Computed values

| compound | space group | case | functional | result | measured |
|---|---|---|---|---|---|
| B2 rhodium aluminide | - | uniaxially strained by -1.5% along [111], zero transverse strain | GGA-PBEsol | phonon contribution to the basal-plane electrical resistivity at room temperature 4.158 uOhm cm; c-axis electron-phonon resistivity at room temperature 4.083 uOhm cm; λep 0.113; electron mean free path at room temperature 58.59 nm | - |
| WMoPb₂O₈ | I4̄ | - | PET-OMAD-S (machine-learned potential) | transverse acoustic velocity vT in polycrystalline form 1.769 km/s; elastic-constant Debye temperature TD 241.1 K | - |
| Al₂NP | R3m | (0001) in-plane biaxial strain of -1.6% | vdW-DF-C09 | average volume per atom 14.9 Å3/atom | - |
| RbBr (rubidium bromide) | Fm3̄m | at the lattice parameters of KBr | HSE06@PBE | calculated minimum direct band gap 5.866 eV | unstrained RbBr (NaCl structure, Fm-3m): band gap 7.2 eV |
| ordered Sn₀.₅Si₀.₅O₂ | I4̄ | - | GGA-PBEsol | bulk modulus 19 GPa | - |
| MgCN₂ (magnesium cyanamide) | R3̄m | - | GGA-PBEsol | elastic stiffness c33 382.1 GPa; elastic stiffness c44 3.13 GPa; isotropic Poisson ratio (VRH) 0.383 | - |
| L12 Al₃Lu | - | - | PW91 | average volume per atom 18.4 Å3/atom | - |
| Li₂ZrN₂ (lithium zirconium nitride) | P3̄m1 | uniaxially strained by +2% along [112̄0], zero transverse strain | GW (G0W0@PBEsol) | calculated minimum direct band gap 3.393 eV | - |
| ordered W₀.₇₅Mo₀.₂₅ | P4₂/mmc | - | EAM (force field) | average volume per atom 16.6 Å3/atom | - |
| alpha-Zr₂N₂S | - | - | HSE06@PBE | calculated minimum direct band gap 2.786 eV | - |
| ordered Mo₀.₅W₀.₅C | P6̄m2 | at the lattice parameters of TaWC₂ | GGA-PBEsol | phonon contribution to the basal-plane electrical resistivity at room temperature 10.73 uOhm cm; c-axis electron-phonon resistivity at room temperature 15.70 uOhm cm; λep 0.176; electron mean free path at room temperature 19.25 nm | - |
| Al₃Ru₂ | I4/mmm | - | GGA-PBEsol | bulk modulus 191 GPa | - |
| NaTiS₂ (sodium titanium disulfide) | R3̄m | - | GGA-PBEsol | crystal density 3.206 g/cm^3; average nearest-neighbor distance ⟨dNN⟩ 2.539 Å; lattice parameter along the a axis 3.472 Å; unit-cell parameter c 20.09 Å; average distance from the Ti site to its 6 nearest neighbors 2.459 Å | a = 3.469, c = 20.58 Å (diffraction) |
| Li | Fm-3m | - | r²SCAN | bulk resistivity at room temperature 8.8 uOhm cm | Li (Im-3m): resistivity 8.55 μΩ cm (DC) |
| Li₃Sb (lithium antimonide) | Fm3̄m | [111] axis strained uniaxially by -0.5% | vdW-DF-cx | average volume per atom 17.8 Å3/atom | unstrained Li3Sb (Fm-3m): volume 17.64 Å³/atom (diffraction) |
| W₂TaN₃ | P6̄m2 | - | GGA-PBEsol | bulk resistivity at room temperature 39.7 uOhm cm | - |